First-principles data

Ga2RaBr6 (#146)
functional: rev-vdW-DF2
remark: doubtful: it includes the strain energy of another functional's geometry
formation energy: -1.4 eV per atom

SnZnAu2S3Se (#1)
functional: AM05
formation energy: -0.2 eV per atom

LuCaNaF6 (#143)
functional: vdW-DF-cx
formation energy: -4.1 eV per atom

Pb2Hg3Cs2S8 (#2)
functional: DFT (PBEsol)
formation energy: -0.4 eV per atom

ordered In0.25Ga0.75P0.75Sb0.25 (#6)
functional: MACE-MPA-0 (machine-learned potential)
formation energy: -0.2 eV per atom

Ta2AgCu5 (P4/mmm)
functional: BEEF-vdW
formation energy: 0.2 eV per atom

Ca2Au2AsBi (#156)
functional: DFT (PBEsol)
formation energy: -0.7 eV per atom

ordered Zn0.2Cd0.8S0.4Te0.6 (#160)
functional: DFT-LDA
formation energy: -0.5 eV per atom

dicopper tin trisulfide (#36)
functional: PBEsol+D3
formation energy: -0.4 eV per atom
experimental value: Cu2SnS3 (Cc): formation enthalpy -264 kJ/mol, or -0.456 eV per atom (from its formation enthalpy from sulphides)

Al6PAs3Sb2 (#156)
functional: DFT (PBEsol)
formation energy: -0.3 eV per atom

AlAgGeO4 (#82)
functional: r2SCAN+D3(BJ)
remark: doubtful: it includes the strain energy of another functional's geometry
formation energy: -2.0 eV per atom

AgInSeTe (R3m)
functional: DFT (PBEsol)
formation energy: -0.2 eV per atom

ordered Ga0.5Al0.5N (#156)
functional: DFT (PBEsol)
formation energy: -1.1 eV per atom

H2InI5 (#1)
functional: MACE-MPA-0+D3(BJ) (machine-learned potential)
formation energy: -0.5 eV per atom

Ga4LuN5 (#87)
functional: r2SCAN meta-GGA
formation energy: -0.5 eV per atom

KHBr2 (#140)
functional: r2SCAN meta-GGA
formation energy: -1.2 eV per atom